Simulation summary

LiTlS (space group P3m1), +2.25% shear strain between [0001] and [1-100] | HSEsol | calculated E_gap: 1.8 eV
Sc4CdP4S (space group No. 160) | WC | calculated E_gap: 1.3 eV
MoIrRuNb (space group No. 47) | sX-LDA | calculated E_gap: 0.0 eV
GeSi7 (space group No. 8) | HLE17 | calculated E_gap: 1.5 eV
CuAu (space group No. 198) | DFT (LDA) | calculated E_gap: 0.0 eV
Zn3MgSi4As8 (space group No. 1) | DFT (LDA) | calculated E_gap: 0.9 eV
SnSe2 (tin diselenide) (space group No. 122), ε = -4.5% along [110], all other strain components zero | hybrid DFT (HSE06) | calculated E_gap: 2.3 eV [observed: unstrained SnSe2 (P-3m1): band gap = 1.2 eV (300 K, optical absorption)]
IrRuCo2Sc2 (space group No. 12) | hybrid DFT (HSE06) | calculated E_gap: 0.0 eV
InPdTi4C2 (space group No. 187) | DFT (r2SCAN) | calculated E_gap: 0.0 eV
ScLiCs2Cl6 (space group No. 164), lattice fixed to that of Cs2LiAlCl6 | HSEsol | calculated E_gap: 5.4 eV
GaBr2I (space group No. 194), -1.5% biaxial strain in (11-20), no Poisson relaxation | HISS | calculated E_gap: 2.0 eV
GaCd2AuTe4 (space group No. 121) | SCAN+rVV10 (remark: doubtful: the gap is so narrow that the bands may be crossed or inverted) | calculated E_gap: 0.1 eV
Al2Na2SeS3 (space group No. 1) | DFT (r2SCAN) | calculated E_gap: 3.9 eV
Li2O (lithium oxide) (space group No. 136) | HSE12s | calculated E_gap: 5.5 eV [observed: Li2O (Fm-3m): band gap = 8.0 eV]
HgMgF4 (space group No. 123) | AK13 | calculated E_gap: 3.5 eV
PdIrO2 (space group No. 166) | DFT (r2SCAN) | calculated E_gap: 0.0 eV
RuOs3Se8 (space group No. 148) | DFT-PBEsol | calculated E_gap: 0.0 eV
RbSi (space group P3m1) | rev-vdW-DF2 | calculated E_gap: 0.0 eV
LaCuP (space group P63/mmc) | sX-LDA | calculated E_gap: 0.0 eV
Sn3Se4Te2 (space group No. 164), under uniaxial strain of +0.8% in the [11-20] direction | HSE06+D3(BJ) | calculated E_gap: 0.0 eV
tetragonal silicon disulfide | B3LYP | calculated E_gap: 4.7 eV
ZnC4H4Se2S2 (space group No. 5) | DFT-PBEsol | calculated E_gap: 2.0 eV
1T-hafnium diselenide (space group No. 164), under uniaxial strain of -2% in the [0001] direction | sX-LDA | calculated E_gap: 0.6 eV [observed: unstrained HfSe2 (P-3m1): band gap = 1.1 eV]
A15 V3Ge (space group No. 223), under uniaxial strain of +2.4% in the [110] direction | hybrid DFT (HSE06) | calculated E_gap: 0.0 eV [observed: unstrained V3Ge (Pm-3n): band gap = 0 eV (a metal, no gap)]
Zn3SrO4 (space group No. 221) | HISS+SOC | calculated E_gap: 2.6 eV
Pb2La4Ca2ON (space group No. 139), lattice fixed to that of Ca2La4Sn2ON | TPSS | calculated E_gap: 0.0 eV
PdTa2 (space group No. 69) | hybrid DFT (HSE06) | calculated E_gap: 0.0 eV
Lu3N2 (space group No. 164), lattice fixed to that of Sc3N2 | HSEsol+SOC | calculated E_gap: 0.0 eV
Ca3MgO4 (space group No. 215), lattice fixed to that of MgCd3O4 | DFT (r2SCAN) | calculated E_gap: 3.6 eV
CaBaSbH (space group No. 187) | DFT-PBEsol | calculated E_gap: 0.8 eV
Ge2SSeTe2 (space group No. 156) | HISS | calculated E_gap: 0.0 eV
CdNaCsSe2 (space group No. 119) | DSH | calculated E_gap: 2.8 eV